O4TaY (space group C2/m)
functional: DFT-r2SCAN
volume: 15.2 Å³ per atom
measured: O4TaY (P2/c): volume = 12.25 Å³/atom (diffraction)

GeS2 (space group Fdd2), uniaxially strained by +1.6% along [010]
functional: DFT-HSE06
volume: 29.3 Å³ per atom
measured: unstrained GeS2 (Fdd2): volume = 24.82 Å³/atom (diffraction)

HfSn2Ta5 (space group P-4m2)
functional: DFT-r2SCAN
volume: 19.0 Å³ per atom

CuHfIr2 (space group P4/mmm)
functional: DFT (LDA)
volume: 14.3 Å³ per atom

HfSSe (space group C2/m)
functional: optPBE-vdW
volume: 25.4 Å³ per atom

NaSbSe2 (space group R-3m)
functional: DFT-r2SCAN
volume: 25.8 Å³ per atom

rock-salt ClTl (space group Fm-3m)
functional: DFT (LDA)
volume: 29.8 Å³ per atom
measured: ClTl (Pm-3m): volume = 29.68 Å³/atom (diffraction)

HfS4Sn (space group R3m)
functional: r²SCAN+D3(BJ)
volume: 22.4 Å³ per atom

Al3Cu2 (space group P-3m1), uniaxially strained by +2% along [11-20]
functional: TM
volume: 14.5 Å³ per atom

GeO4Si (space group P1)
functional: DFT-PBEsol
volume: 13.2 Å³ per atom

AsLaMn (space group P4/nmm)
functional: HSE06+D3(BJ)
remark: doubtful
volume: 21.6 Å³ per atom

AlRu3Ta (space group Cmcm)
functional: DFT-r2SCAN
volume: 14.4 Å³ per atom

Al2F6Pd (space group Fm-3m)
functional: DFT-r2SCAN
remark: doubtful: two programs disagree under PBEsol
volume: 16.2 Å³ per atom

BaSrLaTaO6 (space group R3)
functional: MS1
volume: 15.8 Å³ per atom

AsKO5Zr (space group C2/c)
functional: vdW-DF3-opt1
volume: 14.4 Å³ per atom

AgPbBr2Cl (space group Pm)
functional: DFT-HSE06
volume: 37.2 Å³ per atom

Ag2S4SiZn (space group I-4)
functional: HISS
volume: 20.8 Å³ per atom

CsLi2NaTe2 (space group P4mm)
functional: DFT-r2SCAN
volume: 32.9 Å³ per atom

Al5As7In2 (space group I-4m2)
functional: PET-OMat-S+D3(BJ) (machine-learned potential)
volume: 24.3 Å³ per atom

La2PtCu (space group Amm2)
functional: DFT-PBEsol
volume: 24.2 Å³ per atom

MgCdZn2Te4 (space group Amm2)
functional: DFT-PBEsol
volume: 32.4 Å³ per atom

Al2NbNi (space group P4/mmm)
functional: DFT-PBEsol
volume: 14.2 Å³ per atom

MgTe (space group P42/mnm)
functional: DFT-r2SCAN
volume: 35.2 Å³ per atom
measured: MgTe (P63mc): volume = 33.00 Å³/atom (diffraction)

Ge4SSeTe2 (space group R3m), at a pressure of 3 GPa
functional: DFT-PBEsol
volume: 22.0 Å³ per atom